compound  symmetry  case  functional  remark  calculated VBM–CBM gap [eV]  measured
B20 RuGe  P2₁3, No. 198  -  hybrid DFT (HSE06)  -  0.6  band gap = 0.15 eV (B20 cubic, ceramic, electrical resistivity)
lithium trihydrogen selenite  Pc, No. 7  at the r²SCAN equilibrium geometry  hybrid DFT (HSE06)  -  5.9  optical gap = 4.9 eV (single crystal, 293 K, optical absorption edge)
Gd(NO₃)(OH)₂  P2₁, No. 4  r2SCAN+rVV10 optimized structure  HISS  -  6.4  -
indium monoiodide  Cmcm, No. 63  r2SCAN+rVV10 optimized structure  G0W0 from r2SCAN  -  1.9  -
Mn5Si3O12  Ia-3d  -  r2SCANh  -  2.1  -
EuCd₂P₂  P-3m1, No. 164  at the r²SCAN equilibrium geometry  HISS  -  1.4  band gap = 1.23 eV (4 K, infrared transmission edge)
bismuth tetrathiophosphate  Ibca, No. 73  -  PBE0  -  3.2  -
pyrite-type osmium(IV) sulfide  -  -  B3LYP  -  1.5  optical gap = 2.0 eV (300 K, direct)
RbBiGeS₄  P2₁/c, No. 14  r2SCAN+rVV10 optimized structure  hybrid DFT (HSE06)  -  2.6  RbBiGeS4 (monoclinic): band gap = 2.23 eV
K₂EuGeSe₅  P2₁/c, No. 14  r2SCAN+rVV10 optimized structure  CAM-B3LYP  -  4.6  band gap = 1.84 eV (monoclinic)
KSbSe₂  P-1, No. 2  r2SCAN+rVV10 optimized structure  DD-RSH-CAM with spin-orbit coupling  -  2.4  -
Ag2CrO4  Pnma  on the r2SCAN structure  PBE0  -  3.2  band gap = 1.75 eV
Na2In2GeSe6  Cc  -  r2SCAN+rVV10  -  1.8  band gap = 2.47 eV (monoclinic)
CsDyCdSe₃  Cmcm, No. 63  -  r2SCANh  4f levels left out  3.2  band gap = 2.57 eV (single crystal, (010) face)
Ba₂SmInTe₅  Cmc2₁, No. 36  -  optB86b-vdW  4f levels left out  0.6  -
Ba₃Er₂P₄S₁₆  Pbcn, No. 60  -  DFT (PBEsol)  4f levels left out  2.3  -